Simulation summary

DFT-HSE06 run on Mg2BaSi2O7 (C2/c, no. 15), +2% uniaxial strain along [100] finished: theoretical band gap = 6.4 eV
SevenNet-l3i5 (machine-learned potential) run on Au5Ir3 (P4/mmm, no. 123) finished: bulk modulus = 212 GPa
HLE16 run on β-HgS (F-43m, no. 216), +3.6% uniaxial strain along [110] finished: onset of strong absorption (10 per μm) = 2.010 eV, reflectance at 589 nm = 22.95 %, refractive index at 589 nm = 2.731, extinction coefficient at 589 nm = 0.507, refractive index at 193 nm = 1.544, extinction coefficient at 193 nm = 0.045 [experiment: unstrained HgS (F-43m): refractive index 3.37 (at 589 nm, cation coordination 4, mean if anisotropic)]
DFT-PBEsol run on CsGdO2 (P63/mmc), +1.5% biaxial strain in the (0001) plane finished: largest spin moment on one atom = 6.772 μB, energy relative to the unstrained cell = 5.104 meV/atom, mean in-plane stress, positive in tension = 3.072 GPa
HSE06+D3(BJ) run on ordered Bi2S0.5Te2.5 (Cm, no. 8), +1.5% shear strain between [010] and [001] finished: theoretical band gap = 0.9 eV
GW (G0W0 from HSE06) run on Sn3CdS4 (P-43m) finished: theoretical smallest direct gap = 1.408 eV, median energy of the optical transitions = 4.848 eV
WC run on CuPd5P (P4/mmm, no. 123) finished: density of states within about 0.2 eV of the Fermi level = 0.547 states/eV per atom
PET-OMat-S (machine-learned potential) run on AgNpCsS3 (Cmcm, no. 63), +3.6% biaxial strain in the (001) plane finished: volume = 30 Å³ per atom [experiment: unstrained AgNpCsS3 (Cmcm): volume 26.86 Å³/atom (100 K, diffraction)]